We ran GGA-PBE on the scandium iron niobium silicide Sc2Fe4Nb2Si7 [I4/mmm, No. 139] and found that its formation enthalpy is -0.7 eV/atom. When CoFeCrScO6 [R3, No. 146] (+0.75% shear strain between [1-100] and [0001]) is calculated with GGA-PBEsol, the magnetization M is 0.8 μ_B/atom. We ran GGA-PBEsol on the cobalt nickel silicide CoNi3Si4 [Pm, No. 6] and found that its N(E) within ~0.2 eV of E_F is 0.275 states/eV per atom. We ran GGA-PBEsol on the hafnium niobium titanium oxide HfNb2TiO8 [Pm, No. 6] (at 2 GPa) and found that its average volume per atom is 11 Å³/atom. When VTiSiGe [Pm, No. 6] (-1.6% biaxial strain in the (010) plane) is calculated with LDA, the N(E) within ~0.2 eV of E_F is 0.721 states/eV per atom and the mean Fermi speed is 3.191 10⁵ m/s. When Ga2MgS2Se2 [C2, No. 5] is calculated with PET-OMat-S (machine-learned potential), the average volume per atom is 25 Å³/atom. We ran GGA-PBE on the Rh-Co compound RhCo [Pm-3m, No. 221] and found that its magnetization M is 1.6 μ_B/atom. In experiments on CoFe (Pm-3m), the volume is 11.66 Å³/atom (diffraction). When the Co-Fe compound CoFe [Pm-3m, No. 221] is calculated with GGA-PBE, the average volume per atom is 12 Å³/atom. When ordered Sc0.875In0.125N [P2/m, No. 10] (-1.5% biaxial strain in the (001) plane) is calculated with GGA-PBE, the a is 5.480 Å, the b-axis length is 3.168 Å, the unit cell dimension c is 10.70 Å, the calculated density is 4.909 g/cc, the mean nearest-neighbour (NN) spacing is 2.234 Å and the minimum first-shell distance around N is 2.201 Å. We ran TPSS on Hf2BO [R-3m, No. 166] (on the lattice of Hf2CO) and found that its N(E) within ~0.2 eV of E_F is 0.290 states/eV per atom and its mean Fermi speed is 6.780 10⁵ m/s. When the Mo-Al compound MoAl2 [I41/amd, No. 141] (-1% biaxial strain in the (001) plane) is calculated with GGA-PBE, the average volume per atom is 15 Å³/atom. We ran rev-vdW-DF2 on FeSe (iron selenide) [Cmme, No. 67] (+2.4% biaxial strain in the (001) plane) and found that its N(E) within ~0.4 eV of E_F is 0.647 states/eV per atom, its maximum spin magnetic moment on a single atom is 1.534 μB, its ΔE vs. the undeformed cell is 6.212 meV per atom and its average of the two in-plane principal stresses (tension taken as positive) is 2.196 GPa.